Calculated properties

At the GGA-PBEsol level, LaBi2FeO6 (space group R3) (at 10 GPa) shows a volume of 13.3 Å³/atom.
At the LDA level, orthorhombic NaTaO3 (space group Pnma) shows a calculated smallest direct gap of 2.506 eV. When it is measured, the band gap is 4.0 eV (orthorhombic perovskite).
At the HSE level, H₄MgSr (space group Cmc2₁) (at 2 GPa) shows a calculated smallest direct gap of 4.181 eV.
At the rev-vdW-DF2 level, Pt₃SSe₇Sn (space group P3m1) shows a density of states within about 0.4 eV of the Fermi level of 0.222 states/eV per atom.
At the LDA level, CoNiRu₂ (space group P4/mmm) (lattice parameters set to Fe₂CoNi values) shows a density of states within about 0.2 eV of the Fermi level of 1.514 states/eV per atom, a spin polarisation near the Fermi level of -31.14 % and a largest spin moment on one atom of 0.626 μB.
At the PET-MAD-S 1.6 (machine-learned potential) level, KNbO3 (space group Amm2) (+4.5% shear strain between [001] and [010]) shows an energy relative to the unstrained cell of 2.044 meV/atom and a shear stress of 1.017 GPa.
According to GGA-PBEsol, TaSiC2 (space group P63mc) has a lowest optical phonon at the zone centre (negative if imaginary) of 54.36 cm⁻¹.
At the GGA-PBE level, BaO₆PbTi₂ (space group Pmm2) (remark: doubtful) shows a mean electron mass of 0.85 m_e.
At the PET-MAD-S 1.6 (machine-learned potential) level, ordered SnSe₁.₂₅S₀.₇₅ (space group Cm) shows a shear modulus (Hill average) of 24.50 GPa, a Young's modulus (Hill average) of 61.45 GPa, a Poisson's ratio (Hill average) of 0.254, a longitudinal speed of sound in a polycrystal of 3.782 km/s, a transverse speed of sound in a polycrystal of 2.171 km/s and an elastic Debye temperature of 243.2 K.
At the r²SCAN level, CsO₈Re₂V (space group P3̄m1) shows a net moment of 0.33 μB/atom.
According to LAK, BrCaPPb (space group Pmm2) has a volume of 39.3 Å³/atom.
According to r²SCAN, Ag₂O₃Se₃V₂ (space group R3) (at 4 GPa) has a density of states within about 0.2 eV of the Fermi level of 0.296 states/eV per atom, a spin polarisation near the Fermi level of 61.48 % and a largest spin moment on one atom of 0.990 μB.
According to GGA-PBE, RuFe (space group Cmmm) (at 12 GPa) has a longest distance from Fe to its first shell of neighbours of 2.991 Å and a change in volume of -5.036 %.
At the GGA-PBEsol level, ThCr2Si2-type Co₂LaP₂ shows a net moment of 0.18 μB/atom. In experiments on it, the net moment is 0.184 μB/atom (at 2 K, from Arrott plots of the magnetisation, on a single crystal).
According to GGA-PBEsol, indium phosphide (remark: without LO-TO splitting) has a top optical phonon of 298 cm-1. In the lab, it shows a highest zone-centre phonon of 308.2 cm⁻¹ (zincblende, 4.2 K, quoted from earlier work).
According to SevenNet-l3i5+D3(BJ) (machine-learned potential), AsAlO3 (space group R3m) has a lowest optical phonon at the zone centre (negative if imaginary) of 249.5 cm⁻¹.